orthorhombic ordered GeS0.5Se0.5 [Pmn21, orthorhombic]
functional: r2SCAN
computed band gap: 0.96 eV
experimental value: GeS0.5Se0.5 (alloy, Pnma): band gap 1.38 eV (polarised absorption and photoreflectance)

CsPt2Se3 [R-3m], -0.5% biaxial strain in the (0001) plane
functional: HSE06@PBE
computed smallest direct gap: 1.764 eV

orthorhombic In2AlSb3 [C2221, orthorhombic]
functional: LDA
remark: doubtful: it includes the strain energy of another functional's geometry
formation energy: -0.11 eV/atom

rutile-type tungsten dioxide
functional: PBE
bulk modulus: 291 GPa

hexagonal MoFeCo2P2 [P-62m, hexagonal]
functional: r2SCAN
magnetic moment: 0.57 μB/atom

trigonal ordered Si0.0625Ge0.9375 [P3m1, trigonal], +1% biaxial strain in the (0001) plane
functional: GFN1-xTB (tight binding)
volume: 24.6 Å³/atom

cubic tin(IV) sulfide (SnS2) [Fd-3m, cubic], +1% uniaxial strain along [110]
functional: PBEsol
volume: 23.3 Å³/atom

WN2 [Fd-3m], +4.5% uniaxial strain along [001], other dimensions held
functional: PBE
electron effective mass: 0.14 m_e